Compound; Space group; System; Theory; Remark; Bulk elastic modulus [GPa]; experiment
NaAlTe₂; I4/mcm; -; PET-OMAD-S+D3(BJ) (machine-learned potential); -; 31; -
NiAs-type MgTe; P6₃/mmc; -; SevenNet-0+D3(BJ) (machine-learned potential); -; 54; -
Mg₂ZrSiO₆; R3; -; SevenNet-0 (machine-learned potential); -; 143; -
Li₆CdO₄; P4₂/nmc; -; MACE-MPA-0 (machine-learned potential); -; 81; -
Al; -; -; PET-MAD-S 1.6 (machine-learned potential); -; 83; bulk modulus = 70 GPa (typical value)
Ti₃MoCN₃; Amm2; -; MACE-MPA-0 (machine-learned potential); -; 241; -
L12 AuCu₃; -; -; DFT (PBEsol); -; 170; bulk modulus = 152 GPa
InBNSb; R3m; -; SevenNet-0 (machine-learned potential); doubtful: it relaxed to a cell whose proportions differ from the given one's by over 8%; 59; -
Ga₂AlBN₂As₂; P3m1; -; MACE-MPA-0 (machine-learned potential); -; 87; -
Fe₃PtNi₈; Pmmm; -; PET-OMat-S (machine-learned potential); -; 163; -
CaPbTi₂O₆; Pmm2; -; DFT (PBEsol); -; 67; -
TaFe₂B₄; Immm; -; PET-OMat-S (machine-learned potential); -; 262; -
trigonal Te; P3121; -; optB88-vdW; -; 27; bulk modulus = 22 GPa (trigonal)
tetragonal YOCl; P4/nmm; on the lattice of PrOCl; DFT (PBEsol); -; 31; -
CuBiO₂; Pnma; -; MACE-MPA-0 (machine-learned potential); -; 78; -
HfZrGe₂O₈; P2; -; MACE-MPA-0 (machine-learned potential); -; 162; -
L12 Ni₃Pd; Pm3̄m; -; DFT (PBEsol); -; 215; -
B2 YZn; Pm3̄m; -; r2SCAN meta-GGA; -; 66; bulk modulus = 62 GPa
HfTi₂VN₄; P2/m; -; PET-OMat-S (machine-learned potential); -; 259; -
TlBiS₂; P6₃/mmc; -; DFT (PBEsol); -; 47; TlBiS2 (R-3m): bulk modulus = 37.6 GPa
TaW3C2N2; Pmm2; -; MACE-MPA-0 (machine-learned potential); -; 335; -
Zn4GeSiO8; I-4; -; MACE-MPA-0+D3(BJ) (machine-learned potential); -; 125; -
Ga₅PAs₂Sb₂; Cm; -; MACE-MPA-0 (machine-learned potential); -; 57; -
HgZn5S5Te; P3m1; -; MACE-MPA-0 (machine-learned potential); -; 59; -